Simulation summary

* W3Ge (Pm-3n): LAK V/N 15.5 A^3/atom
* FeCo2Ga (Fm-3m): MACE-MPA-0 (machine-learned potential) V/N 11.8 A^3/atom [experimental value: volume = 11.80 Å³/atom (diffraction)]
* CrMoB (P4/nbm), 2 + 2 superlattice: r²SCAN V/N 10.7 A^3/atom
* V6GaNi (P-4m2), superlattice with a 2 + 2 repeat: GGA-PBEsol V/N 12.7 A^3/atom
* ordered Ba0.5Sr0.5O2 (P-1), superlattice with a 2 + 2 repeat: MACE-MPA-0 (machine-learned potential) V/N 16.4 A^3/atom
* alpha-PbO (P4/nmm): r²SCAN+D3(BJ) V/N 20.0 A^3/atom [experimental value: volume = 19.65 Å³/atom (30 K, diffraction)]
* MoCoIr2 (P4/mmm): GGA-PBEsol V/N 13.3 A^3/atom
* Hf2TaNbSi2 (Pma2), superlattice with a 1 + 1 repeat: PET-MAD-S 1.6 (machine-learned potential) V/N 17.2 A^3/atom
* TaTi (P4/nmm), 2 + 2 superlattice: EAM (force field) V/N 17.9 A^3/atom
* TiCo2CuAlGa (Pmc21), superlattice with a 2 + 2 repeat: PET-OMat-S (machine-learned potential) V/N 12.8 A^3/atom
* MnP-type PdGe: GGA-PBEsol V/N 15.8 A^3/atom [experimental value: volume = 15.75 Å³/atom (diffraction)]
* Zr6CN (P312): r²SCAN V/N 18.7 A^3/atom
* Co2AgSn (P4/mmm): MACE-MPA-0 (machine-learned potential) V/N 14.7 A^3/atom
* MgSiAsP (I212121), superlattice with a 1 + 1 repeat: r²SCAN+D4 V/N 21.8 A^3/atom
* Hf2O (P-3m1): GGA-PBEsol V/N 15.0 A^3/atom
* alpha-cristobalite GeO2 (P41212): GGA-PBEsol V/N 14.9 A^3/atom [experimental value: GeO2 (P42/mnm): volume = 9.26 Å³/atom (diffraction)]
* Ta2Co (I4/mcm): PET-OMat-S (machine-learned potential) V/N 15.5 A^3/atom [experimental value: volume = 15.49 Å³/atom (diffraction)]
* stannite Cu2CdGeSe4: GGA-PBEsol V/N 22.7 A^3/atom
* ScTiAu2 (Pmm2), superlattice with a 1 + 1 repeat: HSEsol V/N 17.6 A^3/atom
* SrAlBi2 (P4/mmm): GGA-PBEsol V/N 28.3 A^3/atom
* SrCuP (P-6m2): GGA-PBEsol V/N 20.1 A^3/atom
* SrCuSi2 (Cmcm): MACE-MPA-0 (machine-learned potential) V/N 19.4 A^3/atom
* CsTmO2 (R-3m): r²SCAN V/N 18.0 A^3/atom
* Bi2O3 (P-3m1): r²SCAN V/N 15.4 A^3/atom [experimental value: Bi2O3 (P-421c): volume = 16.88 Å³/atom (diffraction)]
* BeMg2SSe2 (Imm2): PET-OMat-S (machine-learned potential) V/N 22.2 A^3/atom
* Ti2Mo2GeSi (P4mm): GGA-PBEsol V/N 14.8 A^3/atom
* IrRhCo8 (P2/m), superlattice with a 1 + 1 repeat: PET-OMat-S (machine-learned potential) V/N 11.7 A^3/atom
* NbVRe2B4 (Amm2): r²SCAN V/N 10.0 A^3/atom
* CrFePt2 (Pmm2): r²SCAN (remark: not the ground state) V/N 14.6 A^3/atom
* InAl2GaAsPSb2 (P1), superlattice with a 2 + 2 repeat: r²SCAN V/N 26.4 A^3/atom
* Mg4Co2Zn3Cd3 (R-3m), 1 + 1 superlattice: GGA-PBEsol V/N 16.9 A^3/atom
* Cd2Ti4SiC (P2/c), superlattice with a 2 + 2 repeat: GGA-PBEsol V/N 16.5 A^3/atom